Compound  Space group  Case  Functional  Remark  Result  expt.
ordered Si0.125Ge0.875  P-43m  ε_biax = -0.5% in the (001) plane  GFN1-xTB (tight binding)  -  V/N 23.9 Å³/atom  -
ordered BaZr0.5Ti0.5O3  P4/mmm  ε_biax = -1.2% in the (001) plane  DFT-HSE06  doubtful: it includes the strain energy of another functional's geometry  strain energy per atom 7.290 meV atom⁻¹  -
ZrVSi2  Pmc21  -  DFT-PBE  -  electronic DOS in a window of about ±0.2 eV centered on the Fermi energy 0.671 states/eV per atom  -
Pb2BiNbO6  Pmm2  -  mBJ  doubtful  directional harmonic mean hole mass ⟨1/m_h*⟩⁻¹ 1.459 m₀  -
Zn4SbB3O10  Cm  -  PBE+D4  doubtful: it includes the strain energy of another functional's geometry  formation energy from the elements -1.82 eV atom⁻¹  -
BaSr2Ti3O9  P-3m1  -  rigid-ion Morse (force field)  -  elastic stiffness constant C44 80.09 GPa; Voigt-Reuss-Hill Poisson ratio ν_VRH 0.266; longitudinal sound speed in the polycrystalline material 7.332 km s⁻¹; aggregate shear-wave velocity V_S 4.142 km s⁻¹; Debye temperature from elastic constants 593.7 K  -
vacancy-ordered double perovskite K2PtBr6  -  -  DFT-PBEsol  -  V/N 28.7 Å³/atom  volume = 30.80 Å³/atom (diffraction)
MnFeTi2O6  R3  under an applied pressure of 1.5 GPa  SevenNet-l3i5 (machine-learned potential)  -  V/N 10.9 Å³/atom  -